When C54 TiGe<sub>2</sub> is calculated with PET-MAD-S 1.6 (machine-learned potential), the volume is 15.9 Å³/atom. When it is measured, the volume is 15.97 Å³/atom (diffraction).
We ran HSE06 on ordered Rb<sub>2</sub>Sn<sub>0.5</sub>Ge<sub>1.5</sub>SbBi (Cm) (remark: doubtful: the gap is so narrow that the bands may be inverted) and found that its electron effective mass is 0.10 m_e.
We ran SevenNet-0 (machine-learned potential) on AuCd<sub>2</sub>GaTe<sub>4</sub> (I-42m) and found that its bulk elastic modulus is 37 GPa.
We ran r2SCAN on Y<sub>3</sub>TiRu<sub>4</sub> (P4/mmm) and found that its formation enthalpy is -0.39 eV atom⁻¹.
We ran HSE06 on InAl<sub>5</sub>As<sub>3</sub>Sb<sub>3</sub> (P3m1) and found that its softest optical mode frequency at q = 0 (negative if unstable) is 35.11 cm-1.
We ran HSE06 on AlWN<sub>3</sub> (P2<sub>1</sub>/m) and found that its calculated minimum direct energy gap is 3.160 eV.
We ran PBEsol on NaBC (P63/mmc) and found that its formation enthalpy is -0.03 eV atom⁻¹.
When ScVB<sub>4</sub> (P6/mmm) is calculated with LDA, the formation enthalpy is -0.91 eV atom⁻¹.
We ran HSE06 on ordered Mg<sub>0.25</sub>Cd<sub>0.5</sub>Zn<sub>0.25</sub>Se (R3m) and found that its calculated energy band gap is 1.83 eV.
When GaAl4As4Sb (Imm2) (on the lattice of InAl4As4Sb) is calculated with AM05, the calculated energy band gap is 0.90 eV.
When epsilon-Au<sub>3</sub>In (-1% strain applied along the [001] axis) is calculated with PET-MAD-S 1.6 (machine-learned potential), the softest optical mode frequency at q = 0 (negative if unstable) is 39.76 cm-1.
We ran r²SCAN+D4 on In3Al2P4As (R3m) (remark: doubtful) and found that its electron effective mass is 0.12 m_e.
When ordered Cd<sub>0.5</sub>Hg<sub>0.5</sub>S (C2) ((010) plane strained biaxially by +1.2%) is calculated with PET-MAD-S 1.6 (machine-learned potential), the ΔE vs. the undeformed cell is 1.471 meV/atom and the mean in-plane stress (negative in compression) is 0.851 GPa.
When chalcopyrite CuAlS<sub>2</sub> ((110) plane strained biaxially by +3%) is calculated with HISS, the softest optical mode frequency at q = 0 (negative if unstable) is 76.63 cm-1.
We ran r2SCAN on CoRu<sub>3</sub>Ni<sub>4</sub> (P4/mmm) (remark: doubtful: the cell isn't fully relaxed) and found that its volume is 11.8 Å³/atom.
We ran MACE-MPA-0 (machine-learned potential) on Ta<sub>3</sub>Rh<sub>5</sub> (Cmmm) ((001) plane strained biaxially by +0.8%) and found that its ΔE vs. the undeformed cell is 1.602 meV/atom and its mean in-plane stress (negative in compression) is 2.051 GPa.
We ran PBEsol+D3(BJ) on ordered SrSnAs<sub>0.5</sub>P<sub>0.5</sub> (Pm) and found that its density of states N(E) averaged over approximately E<sub>F</sub> ± 0.4 eV is 0.419 states/eV per atom.
We ran GW (G0W0 from r²SCAN) on CdAgGaSe2S (P1) and found that its calculated energy band gap is 1.05 eV.
We ran HSE06 on V2WRh (P4/mmm) and found that its density of states N(E) averaged over approximately E<sub>F</sub> ± 0.2 eV is 0.832 states/eV per atom.
When Cd3HgTe4 (R3m) (+0.75% uniaxial strain along [1-100]) is calculated with Stillinger-Weber (force field), the softest optical mode frequency at q = 0 (negative if unstable) is 31.45 cm-1.
When Sn<sub>2</sub>C<sub>3</sub> (I-4m2) is calculated with HSE06, the calculated energy band gap is 0.77 eV.
We ran r2SCAN on Ca4Cu2SbAsBi2 (Cm) and found that its formation enthalpy is -0.77 eV atom⁻¹.
We ran AM05 on TiWRu<sub>4</sub>Al<sub>2</sub> (P4/mmm) and found that its density of states N(E) averaged over approximately E<sub>F</sub> ± 0.2 eV is 0.100 states/eV per atom.
When CoMnO<sub>3</sub> (R3) (cell parameters taken from CoNbO<sub>3</sub>) is calculated with SOGGA, the magnetic moment per atom is 0.60 μB/atom. Experimentally, unstrained CoMnO3 (ilmenite, R-3) has a saturation moment per atom of 0.14 μB (approximate, per formula unit).